DFT results

Task: estimate the DFT-PBE result for ThCr2Si2-type BaCo2As2 (I4/mmm).
Answer: formation energy per atom -0.6 eV/atom

Task: estimate the SevenNet-0 (machine-learned potential) result for GeSi2C2Sn (P3m1, No. 156).
Answer: formation energy per atom 0.4 eV/atom

Task: estimate the MACE-MPA-0 (machine-learned potential) result for AuCu3Sn4 (P2/m) (+1% biaxial strain in the (001) plane).
Answer: elastic strain energy 1.086 meV/atom and average in-plane stress (tensile positive) 0.849 GPa

Task: estimate the optB88-vdW result for YScAl2N4 (P2/m).
Answer: atomic volume 11 A^3/atom

Task: estimate the PET-OMat-S (machine-learned potential) result for Ni3Co3Li2C2 (P-4m2, No. 115).
Answer: atomic volume 10 A^3/atom

Task: estimate the DFT-PBE result for CoPt3Si8 (Cmmm).
Answer: computed E_gap 0.0 eV

Task: estimate the PET-OMat-S (machine-learned potential) result for CuAu-ordered AlGaAs2 (P-4m2, No. 115) (-1% strain applied along the [001] axis).
Answer: atomic volume 24 A^3/atom

Task: estimate the DFT-r2SCAN result for GeCSi10 (Cm).
Answer: lowest zone-center optical phonon frequency (negative if imaginary) 111.5 cm-1

Task: estimate the DFT-PBE result for Na2Sn2O3 (R-3m).
Answer: CBM effective mass 0.31 m0

Q: What does AM05 give for SnGeSi2O8 (Pmmm, No. 47) (+1.5% strain applied along the [010] axis)?
A: The atomic volume is 9 A^3/atom.

Q: What does DFT-PBEsol give for dyscrasite (Ag3Sb) (Pmm2, No. 25) (biaxial ε_∥ = +1%, (001) plane)?
A: The N(E) within ~0.2 eV of E_F is 0.282 states/eV per atom, the Fermi-surface average of v_F is 9.595 10⁵ m/s, the elastic strain energy is 1.113 meV/atom and the average in-plane stress (tensile positive) is 0.960 GPa.

Q: What does rSCAN give for K3BiCl6 (Fm-3m) (remark: doubtful: it includes the strain energy of another functional's geometry)?
A: The formation energy per atom is -1.7 eV/atom.

Task: estimate the WC result for Sn2Cu3Ni3 (R3m, No. 160) (external pressure of 4.5 GPa).
Answer: atomic volume 13 A^3/atom

Task: estimate the DFT-PBEsol result for MnCs2Cl6 (Fm-3m, No. 225).
Answer: computed E_gap 1.4 eV

Task: estimate the PBE+D3(BJ) result for TaNbS2Te2 (P-6m2).
Answer: ρ 7.604 g/cm³, avg. NN distance r_NN 2.639 Å, a 3.378 Å, c-axis lattice parameter 13.11 Å and average distance from the Nb site to its 6 nearest neighbors 2.794 Å

Task: estimate the PET-MAD-S 1.6 (machine-learned potential) result for wurtzite ZnSe (P63mc) (+3% biaxial strain in the (0001) plane, other dimensions held).
Answer: elastic strain energy 17.27 meV/atom and average in-plane stress (tensile positive) 3.802 GPa

Task: estimate the DFT (LDA) result for NbSrAsS6 (P312, No. 149).
Answer: ρ 3.622 g/cm³, avg. NN distance r_NN 2.437 Å, a 6.287 Å, c-axis lattice parameter 5.999 Å and average distance from the As site to its 6 nearest neighbors 2.368 Å

Task: estimate the PBE+D3(BJ) result for Sn5CuO6 (P4mm, No. 99).
Answer: ρ 6.229 g/cm³, avg. NN distance r_NN 2.169 Å, a 3.840 Å, c-axis lattice parameter 13.62 Å and average distance from the Cu site to its 4 nearest neighbors 1.953 Å

Task: estimate the DFT-PBE result for Cd2Pt (Fm-3m, No. 225) (with the lattice vectors of PtGa2).
Answer: bulk modulus 223 GPa

Q: What does DFT-PBE give for BeZn2S2Te (Imm2)?
A: The CBM effective mass is 0.20 m0.

Q: What does DFT-PBE give for In8CuAg3 (C222, No. 21)?
A: The formation energy per atom is 0.0 eV/atom.

Task: estimate the SCAN result for Nb5TaAs2P4 (Imm2, No. 44) (-1% strain applied along the [001] axis).
Answer: N(E) within ~0.4 eV of E_F 0.225 states/eV per atom

Q: What does DFT (LDA) give for GaInAsSb (P3m1, No. 156) (biaxial ε_∥ = -1.6%, (10-10) plane)?
A: The N(E) within ~0.2 eV of E_F is 0.102 states/eV per atom, the elastic strain energy is 5.020 meV/atom and the average in-plane stress (tensile positive) is -1.713 GPa.

Task: estimate the optB88-vdW result for CsSbP2O8 (P-3, No. 147) (-0.8% strain applied along the [0001] axis).
Answer: CBM effective mass 1.13 m0

Task: estimate the DFT-PBE result for Al2NiNb (I-4m2, No. 119) (remark: doubtful: it includes the strain energy of another functional's geometry).
Answer: formation energy per atom -0.3 eV/atom

Task: estimate the DFT-PBEsol result for ZrSn3C4 (P-43m) (+0.5% uniaxial strain along [001]).
Answer: atomic volume 16 A^3/atom

Task: estimate the DFT-PBE result for Ni2BaPAs (P4mm, No. 99) (antiferromagnetic order between adjacent (001) planes).
Answer: atomic volume 19 A^3/atom

Q: What does GLLB-SC give for rutile germanium dioxide (+1.6% strain applied along the [100] axis)?
A: The CBM effective mass is 0.26 m0.

Q: What does rev-vdW-DF2 give for Ni2AsCl (P4mm, No. 99) (with the lattice vectors of Cu2AsCl)?
A: The N(E) within ~0.2 eV of E_F is 0.979 states/eV per atom and the Fermi-surface average of v_F is 1.897 10⁵ m/s.

Task: estimate the DFT-PBEsol result for hcp Zn (P63/mmc).
Answer: atomic volume 14 A^3/atom
Experimentally, Zn (P63/mmc) has a volume of 15.21 Å³/atom (diffraction).

Q: What does DFT-PBE give for InZr2S3 (P-3m1, No. 164) (external pressure of 1 GPa)?
A: The ΔV/V_0 is -2.384 %.

Task: estimate the PBE+D3(BJ) result for Ga2SeS (P3m1) (-1.5% biaxial strain in the (0001) plane).
Answer: atomic volume 23 A^3/atom